DFT results

When zinc-blende indium phosphide (uniaxially strained by +1% along [111]) is calculated with GFN1-xTB (tight binding) (remark: without LO-TO splitting), the highest zone-center phonon frequency is 331 cm-1. Measurements on unstrained InP (zincblende, F-43m) find a highest zone-centre phonon of 308.2 cm⁻¹ (4.2 K, quoted from earlier work).

When c-boron arsenide (external pressure of 8 GPa) is calculated with GGA-PBEsol, the volume is 13 Å³/atom. In the lab, BAs (F-43m) at ambient pressure shows a volume of 13.63 Å³/atom (diffraction).

When rocksaline MoMgN2 (ε_biax = +2% in the (0001) plane, all other strains zero) is calculated with GGA-PBEsol, the energy relative to the unstrained cell is 16.30 meV/atom and the mean in-plane stress, positive in tension is 13.36 GPa.

We ran WC on barium hexafluorogermanate [R-3m, #166] and found that its computed smallest direct gap is 5.757 eV.

We ran LDA on rutile-type silica and found that its mean electron effective mass is 0.47 m_e. In the lab, SiO2 (amorphous) shows an electron mass of 0.5 m_e (film, tunnelling effective mass, thermally grown thin oxide, Fowler-Nordheim tunnelling).

We ran r²SCAN on vacancy-ordered double perovskite cesium hexachlorostannate [Fm-3m, #225] (+1% isotropic strain within the (001) plane) and found that its mean electron effective mass is 0.62 m_e.

We ran GGA-PBEsol on TaNbMo [P3m1] and found that its volume is 17 Å³/atom.

We ran GW (G0W0@PBE) on NaCl-type barium sulfide (-1% isotropic strain within the (001) plane) and found that its computed smallest direct gap is 3.641 eV. When unstrained BaS (NaCl structure, Fm-3m) is measured, the smallest direct gap is 3.94 eV (2 K, at X).